Computed values

ordoñezite (zinc antimonate), on the r2SCAN structure by HISS → calculated electronic band gap 3.81 eV; vs observed: band gap 3.38 eV (tri-rutile, single crystal, optical absorption)
SrMg₃SiN₄ [I4₁/a, tetragonal], on the r2SCAN structure by r2SCANh → calculated electronic band gap 3.82 eV; vs observed: band gap 3.9 eV (approximate)
CaMg₂Bi₂ [P3̄m1, trigonal] by B3LYP → calculated electronic band gap 1.44 eV
cadmium antimonide [Pbca, orthorhombic], on the r2SCAN+rVV10 structure by HSE06 → calculated electronic band gap 0.53 eV; vs observed: band gap 0.48 eV (orthorhombic)